Simulation summary

[r²SCAN] PdTe in Fm3̄m: calculated band gap E_g = 0.00 eV; vs measured: PdTe (P63/mmc): band gap 0 eV (a metal, no gap)
[RPA@r2SCAN] SrPdH6 in R-3m: formation energy from the elements = -0.23 eV atom⁻¹
[MACE-MPA-0 (machine-learned potential)] BaSbAsO₆ in P3̄1m: formation energy from the elements = -1.97 eV atom⁻¹
[B1WC] SnS₂ in R3̄m: calculated band gap E_g = 2.17 eV; vs measured: SnS2 (P-3m1): band gap 2.17 eV
[GGA-PBEsol] Ni₅Pd in C2/m, in the ferromagnetic phase: DOS within ~0.4 eV of E_F = 1.518 states/eV per atom, spin polarization near E_F = -63.82 %, maximum site-projected spin moment = 0.666 Bohr magnetons
[TASK] PbSr₄S₅ in I4/mmm: calculated band gap E_g = 2.51 eV
[rVV10] C₃H₃BrO₂ in Cmc2₁, pressurized to 4 GPa (remark: doubtful): CBM effective mass = 2.17 mₑ
[BEEF-vdW] Cu3Au-type Ir₃Zr, pressurized to 2 GPa: bulk modulus B_0 = 267 GPa